| Compound | Symmetry | System | Theory | Remark | Magnetic moment [μ_B/atom] | measured |
|---|---|---|---|---|---|---|
| FePtNi$_{10}$ | C2/m | uniaxially strained by -0.8% along [010] | MGGAC | - | 0.9 | - |
| Fe$_3$S$_4$ | Fd$\bar{3}$m | - | GGA-PBEsol | doubtful | 0.3 | - |
| MoGaO4 | I41md | - | DFT-LDA | - | 0.0 | - |
| Nd$_2$BiO$_2$ | I4/mmm | - | GGA-PBEsol | - | 1.2 | - |
| RbIrF6 | R-3m | - | LAK | - | 0.2 | - |
| FeSbO$_4$ | Cmmm | - | LDA+U | - | 0.8 | - |
| Mn$_2$CoIn | F$\bar{4}$3m | -1% biaxial strain parallel to (111) | GGA-PBEsol | not the ground state | 1.9 | unstrained Mn2CoIn (F-43m): saturation moment per atom 0.475 μB (polycrystal, 5 K, SQUID) |
| MnZn$_3$Se$_4$ | P$\bar{4}$2m | - | HISS | - | 0.0 | - |
| TaVPt$_6$ | Cmmm | - | GGA-PBEsol | - | 0.1 | - |
| Mo2Fe | P-3m1 | at 2.5 GPa | GGA-PBEsol | - | 0.6 | - |
| Sr2VWO6 | Fm-3m | - | GGA-PBEsol | not the ground state | 0.1 | - |
| LaCo$_3$Pd$_2$ | Cmmm | uniaxially strained by -3% along [010] | DFT-LDA | - | 0.8 | - |
| NbCoGa$_2$ | P4/mmm | constrained to the VCoGa$_2$ lattice | HSE06 hybrid DFT | - | 0.2 | - |
| Li$_2$GaVO$_4$ | I$\bar{4}$ | - | HSEsol | - | 0.2 | - |
| Y$_2$Mn$_3$FeAl$_4$C$_2$ | Fmmm | - | DFT-LDA | - | 0.2 | - |
| Sr$_2$Co$_3$Ge | R$\bar{3}$m | - | r2SCAN meta-GGA | doubtful: it relaxed to a cell whose proportions differ from the given one's by over 8% | 0.8 | - |